Simulation summary

crystal & space group & case & method & remark & result & experiment \\
\hline
WMo2ReS8 & - & Nb substituting for Mo (site 2 of 2) in a sheet, 25% Nb & GFN1-xTB (tight binding) & - & average DOS within approximately ±0.4 eV of the Fermi level 0.146 states/eV per atom & - \\
tetragonal Li$_{2}$GaPTe & P4/mmm & - & GGA-PBEsol & doubtful: it includes the strain energy of another functional's geometry & heat of formation -0.47 eV/atom & - \\
TaMoS2Te2 & P3m1 & - & PBE+D3(BJ) & - & unit cell dimension a 3.394 Å; lattice parameter c 12.75 Å & - \\
rhombohedral Sc$_{3}$InN$_{4}$ & R$\bar{3}$m & Pb substitutional on In (Pb$_{\mathrm{In}}$), 1 out of 4 & PET-OMAD-S (machine-learned potential) & - & ΔE$_{sub}$ 2.30 eV & - \\
monoclinic TiW$_{6}$ & C2/m & (110) face, film 8.6 angstroms in thickness & SevenNet-l3i5 (machine-learned potential) & - & specific surface energy 4.01 J m-2 & - \\
spinel Sn3N4 & Fd-3m & - & r²SCAN & - & unit cell dimension a 9.046 Å & a = 9.033 Å (powder X-ray diffraction) \\
rhombohedral Li$_{2}$MgMn$_{3}$O$_{8}$ & R$\bar{3}$m & neutral F at an interstitial site (F$_{\mathrm{i}}$), 28-atom supercell & GGA-PBE & - & total spin magnetic moment of the cell 17 Bohr magnetons; largest atomic spin magnetic moment 2.400 Bohr magnetons & - \\
tetragonal CoSi$_{2}$ (cobalt disilicide) & I4/mmm & neutral missing Si atom (v$_{\mathrm{Si}}$), -1.2% biaxial strain in the (001) plane, 24-atom supercell & GGA-PBE & - & average DOS within approximately ±0.4 eV of the Fermi level 0.446 states/eV per atom & - \\